Calculated properties

SCAN run on AlIn3Ga2Te6 (space group Cm) (remark: doubtful: it includes the strain energy of another functional's geometry) finished: E_f = -0.26 eV atom⁻¹
PET-OMat-S (machine-learned potential) run on Mn6Fe5Ge (space group Cmmm) finished: E_f = 0.02 eV atom⁻¹
GGA-PBEsol run on Ge3C2 (space group Imm2) finished: E_f = 0.49 eV atom⁻¹
DFT-LDA run on AuGa5Te8 (space group P-42m) (remark: doubtful: it includes the strain energy of another functional's geometry) finished: E_f = -0.20 eV atom⁻¹
rev-vdW-DF2 run on Y6BSe3S2 (space group C2/m) (remark: doubtful: it includes the strain energy of another functional's geometry) finished: E_f = -1.84 eV atom⁻¹
WC run on Ag3AuSe2 (space group I4132) (remark: doubtful: it includes the strain energy of another functional's geometry) finished: E_f = 0.02 eV atom⁻¹; vs experimental value: formation enthalpy -77 kJ/mol (at 298 K, by galvanic cell measurements)
GGA-PBEsol run on Sc2MnRh3 (space group P-3m1) finished: E_f = -0.72 eV atom⁻¹
SOGGA11 run on Ba6ZrO8 (space group Fm-3m) finished: E_f = -2.35 eV atom⁻¹
r²SCAN run on Pt3Te2Se (space group R32) finished: E_f = -0.15 eV atom⁻¹
SevenNet-l3i5 (machine-learned potential) run on SrPdF6 (space group R-3m) finished: E_f = -2.34 eV atom⁻¹
HSE run on BaSrCaAg3O6 (space group Cm) finished: E_f = -1.36 eV atom⁻¹
r2SCAN+rVV10 run on CaCoNiGe2 (space group I-4m2) (remark: doubtful: it includes the strain energy of another functional's geometry) finished: E_f = -0.50 eV atom⁻¹
GGA-PBEsol run on CaCo2BP (space group I4mm) finished: E_f = -0.69 eV atom⁻¹
HSE run on PbVAsO6 (space group P312) finished: E_f = -1.66 eV atom⁻¹
PET-OMat-S (machine-learned potential) run on KMgSbCl6 (space group P312) finished: E_f = -1.65 eV atom⁻¹
DFT-LDA run on In2Ga4Te5Se (space group Cm) (remark: doubtful: it includes the strain energy of another functional's geometry) finished: E_f = -0.31 eV atom⁻¹
GGA-PBEsol run on Hf2VC3 (space group I4/mmm) finished: E_f = -0.71 eV atom⁻¹
MACE-MPA-0 (machine-learned potential) run on IrPt4Ni7 (space group P-3m1) finished: E_f = -0.01 eV atom⁻¹
optB88-vdW run on Hf2AgS4 (space group Fd-3m) (remark: doubtful: it includes the strain energy of another functional's geometry) finished: E_f = -1.50 eV atom⁻¹
r²SCAN run on Ag2CdGeTe3S (space group P1) finished: E_f = -0.26 eV atom⁻¹
PET-MAD-S 1.6 (machine-learned potential) run on Lu4PdPt3Si4 (space group C2) finished: E_f = -1.12 eV atom⁻¹
r2SCAN+D3(BJ) run on BaCdOS (space group P63mc) (remark: doubtful: it includes the strain energy of another functional's geometry) finished: E_f = -1.95 eV atom⁻¹
rev-vdW-DF2 run on La4PoTe3 (space group Pm-3m) finished: E_f = -1.49 eV atom⁻¹
HSE run on Ga5P4Sb (space group Cm) finished: E_f = -0.43 eV atom⁻¹
rev-vdW-DF2 run on Bi2Sb4SeTe8 (space group Cm) finished: E_f = -0.17 eV atom⁻¹
HSE run on Zr3C2N (space group P-3m1) (remark: doubtful: it includes the strain energy of another functional's geometry) finished: E_f = -1.35 eV atom⁻¹
r2SCAN+rVV10 run on RuIr4Co3 (space group P4/mmm) (remark: doubtful: it includes the strain energy of another functional's geometry) finished: E_f = 0.05 eV atom⁻¹
DFT-LDA run on Cu2Al2S2TeSe (space group Pm) (remark: doubtful: it includes the strain energy of another functional's geometry) finished: E_f = -0.59 eV atom⁻¹
PET-OMAD-S (machine-learned potential) run on Cs2SnCl4I2 (space group I4/mmm) finished: E_f = -1.40 eV atom⁻¹
PET-MAD-S 1.6 (machine-learned potential) run on RbVN2 (space group Fd-3m) finished: E_f = -0.98 eV atom⁻¹
r2SCAN+D3(BJ) run on InGa5Te3Se3 (space group Cm) finished: E_f = -0.52 eV atom⁻¹
HSE run on PtTa2Te6 (space group C2/m) (remark: doubtful: it includes the strain energy of another functional's geometry) finished: E_f = -0.46 eV atom⁻¹